| Formula | Space group | System | Method | Remark | Result | experimental value |
|---|---|---|---|---|---|---|
| Al2CoCu2 | I4/mmm | - | MACE-MPA-0 (machine-learned potential) | - | lowest optical phonon at the zone centre (negative if imaginary) 136.8 cm⁻¹ | - |
| Ti2CoAl5 | P4/mmm | at a pressure of 4.5 GPa | DFT-LDA | - | density of states within about 0.2 eV of the Fermi level 0.672 states/eV per atom | - |
| Sr2Mo2NO5 | P4/mmm | - | r2SCAN+rVV10 | - | formation energy -2.47 eV/atom | - |
| PtAgCuAl | Pmmm | applied [010]–[100] shear of +0.75% | EAM (force field) | doubtful: it relaxed to a cell whose proportions differ from the given one's by over 8% | energy relative to the unstrained cell 0.182 meV/atom; shear stress 0.532 GPa | - |
| MgV2S4 | Fd-3m | - | PBEsol+DMFT | - | largest lasting moment of a d shell in the paramagnet 2.025 μB; largest instantaneous moment of a d shell 2.348 μB | - |
| PbSi4O9 | C2 | - | BLYP | doubtful: it includes the strain energy of another functional's geometry | formation energy -2.51 eV/atom | - |
| Sr4Ga6O12S | I-43m | - | mBJ | - | mean electron effective mass 0.54 m_e | - |
| Ce2ZnNiN | P4/mmm | - | r2SCAN meta-GGA | - | volume 18.3 Å³/atom | - |
| Cu2ZnGaTe4 | I-4 | uniaxial [100] strain of +0.5% | r2SCAN meta-GGA | - | lattice constant a 6.007 Å; lattice constant c 11.97 Å; density 5.941 g/cm³; mean distance to the nearest neighbour 2.575 Å; shortest distance from Zn to its first shell of neighbours 2.636 Å; longest distance from Zn to its first shell of neighbours 2.637 Å | - |
| Hg3ZnTe4 | Amm2 | - | DFT (PBEsol) | without LO-TO splitting | highest zone-center phonon frequency 159 cm-1 | - |
| Ni5Cu7 | P3m1 | -1.2% biaxial strain in the (0001) plane | DFT (PBEsol) | - | volume 10.7 Å³/atom | - |
| B2 TiPd | Pm-3m | - | DFT (PBEsol) | - | density of states within about 0.2 eV of the Fermi level 1.544 states/eV per atom; mean Fermi velocity 3.578 10⁵ m/s | - |
| Ag2PdO2 | Immm | biaxial ε∥ = +2%, (010) plane | r2SCAN meta-GGA | - | lattice constant a 3.074 Å; lattice constant b 4.489 Å; lattice constant c 10.13 Å; density 8.409 g/cm³; mean distance to the nearest neighbour 2.133 Å; shortest distance from Ag to its first shell of neighbours 2.246 Å | Ag2PdO2 (Immm): a = 3.008, b = 4.555, c = 9.898 Å (diffraction, on the paper's own axes) |
| Ag3AlS4 | Pc | - | DFT (PBEsol) | - | density of states within about 0.4 eV of the Fermi level 0.556 states/eV per atom; energy relative to the I-42m order 5.042 meV/atom | - |
| Cu2MoSe4 | I-42m | applied [100]–[001] shear of +1.2% | HSE06 hybrid DFT | - | calculated smallest direct gap 1.809 eV; median energy of the optical transitions 4.184 eV | - |
| CuCNSe | P6_3mc | - | DFT-LDA | - | volume 18.3 Å³/atom | - |